CdZn₅SSe₅ (Cm) by M08-SO => computed maximum bandgap in the neighbourhood of the Fermi energy 4.187 eV, computed energy gap between occupied and unoccupied states 4.187 eV
barium titanium oxide BaTiO₃ (C222₁) by hybrid DFT (HSE06) => computed maximum bandgap in the neighbourhood of the Fermi energy 3.561 eV, computed energy gap between occupied and unoccupied states 3.561 eV; vs measured: BaTiO3 (P4mm): band gap = 3.1 eV (undoped, approximate)
sodium cobalt selenide Na₆CoSe₄ (P6₃mc), neutral Na vacancy (VNa) (16-fold site), 44-atom cell by hybrid DFT (HSE06) => computed maximum bandgap in the neighbourhood of the Fermi energy 2.371 eV, computed energy gap between occupied and unoccupied states 0.000 eV, net magnetic moment of the simulation cell (spin only) 11 μ_B, largest atomic spin magnetic moment 2.524 μ_B
magnesium mercury zinc sulfide MgHg₃Zn₂S₆ (Cm), As-on-S substitution (AsS) (next to 2 Hg and 2 Zn), 1 in 18 by hybrid DFT (HSE06) => computed maximum bandgap in the neighbourhood of the Fermi energy 0.726 eV, net magnetic moment of the simulation cell (spin only) 1 μ_B, largest atomic spin magnetic moment 0.254 μ_B
magnesium zinc tin arsenide MgZnSn₂As₄ (I4̄) by hybrid DFT (HSE06) => computed maximum bandgap in the neighbourhood of the Fermi energy 1.056 eV, computed energy gap between occupied and unoccupied states 1.056 eV
magnesium cadmium zinc oxide MgCd₃Zn₂O₆ (Pm) by hybrid DFT (HSE06) => computed maximum bandgap in the neighbourhood of the Fermi energy 1.664 eV, computed energy gap between occupied and unoccupied states 1.664 eV
PbSnSeTe (P2/m), S-on-Te substitution (STe) (next to 2 Pb and 4 Sn), 25% S by B3LYP => computed maximum bandgap in the neighbourhood of the Fermi energy 0.594 eV, computed energy gap between occupied and unoccupied states 0.594 eV
scheelite-type LuVO₄ (I4₁/a), Bi-on-Lu substitution (Bi_Lu), 1 in 8 by hybrid DFT (HSE06) => computed maximum bandgap in the neighbourhood of the Fermi energy 3.814 eV, computed energy gap between occupied and unoccupied states 3.814 eV; vs measured: undoped LuVO4 (I41/amd): band gap = 3.87 eV (luminescence excitation spectra)